According to revTPSS, TiHfCN [R3m] has a density of states within about 0.2 eV of the Fermi level of 0.296 states/eV per atom and a mean Fermi velocity of 6.750 10⁵ m/s.

According to DFT (LDA), Al5Ti3 [Pmmm] has a density of states within about 0.2 eV of the Fermi level of 0.576 states/eV per atom.

According to DFT-PBEsol, beta-N4Si3 has a lattice constant a of 7.621 Å, a lattice constant c of 2.909 Å, a density of 3.185 g/cm³, a mean distance to the nearest neighbour of 1.735 Å and a shortest distance from Si to another atom of 1.732 Å. As measured, it has a = 7.61, c = 2.92 Å (β) and a density of 3.1 g/cm³ (β, ceramic, hot-pressed).

At the RPBE level, INa [Fm-3m] shows a hole mass (harmonic mean over directions) of 0.946 m_e.

According to PET-MAD-S 1.6 (machine-learned potential), LaSe [Fm-3m] (in the unit cell of LaTe) has a shear modulus (Hill average) of 10.64 GPa, a Young's modulus (Hill average) of 28.89 GPa, an elastic constant C11 of 61.99 GPa, an elastic constant C12 of 19.87 GPa, an elastic constant C44 of 6.48 GPa and a Poisson's ratio (Hill average) of 0.358.

At the DFT-PBE level, ordered Sc0.5In0.5N [P-4m2] shows a shear modulus (Hill average) of 44.88 GPa, a Young's modulus (Hill average) of 120.8 GPa, an elastic constant C11 of 219.6 GPa, an elastic constant C12 of 65.94 GPa and an elastic constant C13 of 111.2 GPa.

According to DFT-PBE, FeSc9V4 [P63/mmc] has a net moment of 0.0 μB/atom.

According to LAK, AlGaO5Sn [P2/m] (remark: doubtful: it includes the strain energy of another functional's geometry) has an energy of formation of -2.5 eV/atom.

According to PET-OMat-S (machine-learned potential), Bi3As [Cm] has a lowest optical phonon at the zone centre (negative if imaginary) of 48.69 cm⁻¹.

According to GFN1-xTB (tight binding), a sheet of WS2 (+2% biaxial strain in its plane) has an energy relative to the unstrained cell of 9.964 meV/atom and a mean in-plane stress, positive in tension of 2.583 N/m.

According to PBE+U, Ba2GdRuO6 [C2/m] has a largest spin moment on one atom of 6.840 μB.

According to DFT-PBEsol, Al4Be5Fe2 [C2/m] (under biaxial strain of +2.4% in the (001) plane) has a density of states within about 0.4 eV of the Fermi level of 0.379 states/eV per atom.

At the PBE+D3(BJ) level, CuSe [P63mc] shows an energy of formation of 0.0 eV/atom. In the lab, CuSe (P63/mmc) shows a formation enthalpy of -39.6 kJ/mol (at 298 K, by calorimetry).

At the DFT (LDA) level, chalcopyrite AgInSe2 [I-42d] (-1% biaxial strain in the (001) plane) shows a volume of 27 Å³/atom. Experimentally, unstrained AgInSe2 (I-42d) has a volume of 27.00 Å³/atom (diffraction).

According to DFT-PBE, olivine CoLiO4P (+1.5% strain applied along the [010] axis) has a lattice constant a of 9.103 Å, a lattice constant b of 6.438 Å, a lattice constant c of 4.900 Å, a density of 3.720 g/cm³, a mean distance to the nearest neighbour of 1.687 Å and a shortest distance from Co to its first shell of neighbours of 1.987 Å. Experimentally, CoLiO4P (Pnma) has a = 10.211, b = 5.93, c = 4.704 Å (298 K, diffraction, on the paper's own axes).

According to DFT-HSE06, ordered Sn0.25Si0.75 [P-4m2] has a calculated band gap of 0.8 eV.

According to MACE-MPA-0+D3(BJ) (machine-learned potential), InN4Y3 [Cmmm] has a volume of 14 Å³/atom.

According to DFT-PBE, ordered Hf0.5Ti0.5Si2 [Amm2] (under biaxial strain of -1.5% in the (010) plane) has a volume of 15 Å³/atom.

According to DFT-PBE, MnS [P63/mmc] (external pressure of 3 GPa) has a net moment of 0.0 μB/atom.

At the DFT-PBEsol level, Al2CoRu [Fm-3m] shows a density of states within about 0.2 eV of the Fermi level of 0.537 states/eV per atom and a mean Fermi velocity of 4.534 10⁵ m/s.

According to SevenNet-0 (machine-learned potential), LiNiP2O7 [C2] (-1.6% biaxial strain in the (100) plane) has a volume of 11 Å³/atom.

According to WC, AlLiS2 [P3m1] (under biaxial strain of -3% in the (0001) plane) has a calculated smallest direct gap of 1.607 eV.

At the PET-OMat-S+D3(BJ) (machine-learned potential) level, ordered Ga0.5Al0.5Bi [P-4m2] (-1% strain applied along the [001] axis) shows an energy relative to the unstrained cell of 0.345 meV/atom and a uniaxial stress, positive in tension of -0.351 GPa.

At the MACE-MPA-0 (machine-learned potential) level, trigonal K3NaO8Se2 (+3% axial strain along [1-100] at fixed cross-section) shows an energy relative to the unstrained cell of 2.315 meV/atom and a uniaxial stress, positive in tension of 1.389 GPa.

According to DFT-PBE, MnNiZn2Te4 [Pmm2] (+2% biaxial strain in the (001) plane) (remark: doubtful: the k-mesh, or the interpolation on it, may be too coarse) has a net moment of 0.4 μB/atom.

According to PET-OMAD-S (machine-learned potential), Cd3SeTe2 [C2] (+3% biaxial strain in the (001) plane) has a volume of 29 Å³/atom.

According to MACE-MPA-0 (machine-learned potential), a freestanding sheet of ordered Sn0.5Ge0.5Se (+2% uniaxial strain along the shortest lattice vector, other dimensions fixed) has a lowest optical phonon at the zone centre (negative if imaginary) of 54.89 cm⁻¹.

According to PBE+D3(BJ), Al4AsPSb2 [Cm] (under biaxial strain of +2% in the (100) plane) (remark: without LO-TO splitting) has a top optical phonon of 408 cm-1.

At the rev-vdW-DF2 level, Ge2VSbTe5 [P3m1] shows a net moment of 0.2 μB/atom.

At the DFT-PBE level, BSW4 [I-4m2] shows a density of states within about 0.2 eV of the Fermi level of 0.626 states/eV per atom.

At the DFT-PBE level, filled skutterudite As12LaRu4 [Im-3] shows a longitudinal speed of sound in a polycrystal of 5.435 km/s, a transverse speed of sound in a polycrystal of 3.126 km/s and an elastic Debye temperature of 387.9 K. In the lab, it shows a Debye temperature of 355 K (polycrystal, calorimetric, relaxation calorimetry).

At the DFT-PBE level, AsAuNTl [R3m] (external pressure of 3 GPa) shows a volume of 21 Å³/atom.